DFT results

According to PBE, calcium orthogermanate (Ca₂GeO₄) in Pbam has a ΔH_f of -2.45 eV atom⁻¹.

According to PBE+D3, GeBi2I2 in R-3m (remark: doubtful) has a N(E) within ~0.2 eV of E_F of 0.035 states/eV per atom.

In the lab, Cs2PdC2 (P-3m1) at ambient pressure shows a volume of 29.02 Å³/atom (diffraction). At the PBE level, Cs₂PdC₂ (cesium palladium carbide) in P3̄m1 (at a pressure of 0.5 GPa) shows a volume of 29.6 Å^3/atom.

Measurements on NbO2 (I41/a) find a volume of 11.72 Å³/atom (diffraction). According to CHGNet 0.3.0 (machine-learned potential), rutile niobium dioxide has a volume of 12.2 Å^3/atom.

At the PBEsol+U level, LiLaV2O7 in I-4m2 (+1% uniaxial strain along [110]) shows a theoretical band gap of 0.73 eV.

According to HSE06@PBE, ordered Hf₀.₅Zr₀.₅SiO₄ in I4̄m2 (-1.2% strain applied along the [100] axis) has a theoretical minimum direct energy gap of 7.301 eV.

Experiment gives HgTe (F-43m) a band gap of 0.0 eV (300 K). At the HSE06 level, HgTe in P3221 shows a theoretical minimum direct energy gap of 0.970 eV.

Measurements on unstrained ThGeO4 (I41/amd) find a refractive index of 1.954 (at 589 nm, along c, polarizing microscope). According to r2SCAN, thorium germanate (ThGeO₄) in I4₁/a (-0.75% biaxial strain parallel to (001)) has a lowest optical phonon frequency at Γ (imaginary shown as negative) of 111.1 cm⁻¹, a mean electronic dielectric constant ε_∞ of 4.104, a long-wavelength refractive index n_∞ averaged over polarisation directions of 2.026 and a birefringence Δn (n_e − n_o) of 0.006.